Experiment gives FeAl (Pm-3m) a band gap of 0 eV (metallic, no gap). FeAl (P4/mmm) (double counting: fixed, kelvin: 600) was studied in r2SCAN+DMFT at 600 K with a fixed double counting, paramagnetic, where its paramagnetic DMFT band gap equals 0.0 eV.
Ca2Hf2TiSn3O14 (Cc) was studied in MPB, on r2SCAN with the gap of HSE06, where its min. wavelength for anomalous dispersion (negative β2) in a waveguide equals 599 nm.
PbZnO2 (Pnma) was studied in hybrid DFT (HSE06), where its calculated electronic band gap equals 2.83 eV.
Within DFT (LDA), ThNiZn12 (Fm-3c) is found to have a ΔHf of -0.24 eV per atom.
post-perovskite CaSnO₃ was studied in r2SCAN, quasi-harmonic to first order, where its r²SCAN orientation-averaged coefficient of linear thermal expansion at room temperature equals 9.0 ppm/K, its mean αL (r²SCAN, 300–1000 K) equals 10.4 ppm/K, its r2SCAN Grüneisen parameter γ at room temperature equals 1.45 and its constant-volume thermal pressure coefficient at room temperature from the r2SCAN functional equals 3.86 MPa/K.
Within DFT (r2SCAN), orthorhombic cadmium oxide CdO₂ (Pbca) is found to have a ΔHf of -0.66 eV per atom.
Within hybrid DFT (HSE06), monoclinic BaLaScZrO₆ (Pc) is found to have a calculated electronic band gap of 5.55 eV.
rhombohedral Sc₂PtB₃C₃Bi (R3) was studied in DFT (r2SCAN), where its theoretical density equals 6.61 g/cm3, its cohesion energy equals 6.19 eV per atom and its density of states at the Fermi level equals 0.066 per eV per atom.
Within DFT (r2SCAN), cubic intermetallic Lu₃Sc₄MgIr₈ (Pm3̄m) is found to have a phonon-limited resistivity at room temperature along the most conductive direction (r2SCAN) of 2.68 μΩ cm, a resistivity ratio of the least conductive to the most conductive direction at the r2SCAN level of 1.00, a Ziman resistivity ρe-ph at T = 77 K (r²SCAN) of 0.46 μΩ cm, a temperature coefficient of the phonon-limited resistivity at room temperature in r2SCAN of 0.360 % per K, an electron mean free time in the Drude model at room temperature of 85.7 fs and a plasma energy ħω_p (r2SCAN) of 4.62 eV.
Within DFT (r2SCAN), Ga4AlAs5 (I-4) is found to have a net spin moment of 0.00 μ_B/atom.
Within PBEsol+U, cubic hafnium vanadium fluoride HfVF₆ (Fm3̄m) (remark: without LO-TO splitting) is found to have a highest phonon wavenumber at q = 0 (without LO–TO splitting) of 650 cm-1.
Within DFT (r2SCAN), InGe2P (Pmn21) is found to have an ion-clamped dielectric constant of 13.50.
monoclinic BePO₂N (Cc) was studied in r2SCAN, static, by perturbation theory, where its maximum static SHG coefficient for parallel polarizations equals 1.19 pm/V and its static Kurtz–Perry effective NLO coefficient dKP equals 0.71 pm/V.
Rb2Mn3Te4 (Ibam) was studied in hybrid DFT (HSE06), where its calculated electronic band gap equals 2.75 eV.
Within DFT (r2SCAN), Co2Al4O9 (P-3) is found to have a calculated Eg^dir of 1.75 eV.
In experiments on Sb2Se3 (Pnma), the formation enthalpy is -128 kJ/mol (at 298.15 K, by direct synthesis calorimetry). rhombohedral Sb₂Se₃ was studied in rev-vdW-DF2, where its ΔHf equals -0.26 eV per atom.
tetragonal zirconium oxide Zr₂O₃ (P4̄m2) was studied in DFT (r2SCAN), where its rigidity modulus equals 128 GPa and its tensile modulus equals 327 GPa.
Fe7Ga (I4/mmm) was studied in DFT (r2SCAN), where its maximum atomic magnetic moment μ_max equals 2.71 Bohr magnetons, its saturation magnetization equals 2.19 T, its spin polarization ratio at the Fermi energy (absolute value) equals 35 % and its energy by which FM order is favored over the best competing order equals 81 meV per magnetic atom.
The (1 2 0) face of monoclinic ordered Sb₂Te₀.₅Se₂.₅ (P2₁) was studied in r2SCAN+rVV10 (remark: perhaps lowered by a distortion), where its specific surface energy equals 0.41 J/m2.
orthorhombic titanium niobium vanadium oxide TiNb₂V₂O₆ (Cmcm) was studied in r2SCAN+U, where its net spin moment equals 0.00 μ_B/atom.
Within DFT (r2SCAN), rhombohedral ordered Ta₀.₇₅Nb₀.₂₅C (R3̄m) is found to have a rigidity modulus of 228 GPa and a tensile modulus of 556 GPa.
Within DFT (r2SCAN), monoclinic tungsten iron boride W₄FeB₄ (C2/m) is found to have a cell volume per atom of 10.3 A^3/atom.
Within DFT-PBEsol, orthorhombic intermetallic LiNb₃ (Cmme) is found to have a ΔHf of 0.05 eV per atom.
orthorhombic TiWGe₂Si₂ (F222) was studied in DFT-PBEsol, where its theoretical density equals 8.34 g/cm3, its decomposition energy ΔEd (compound minus competing phases) equals 122 meV atom⁻¹ and its density of states at the Fermi level equals 0.43 per eV per atom.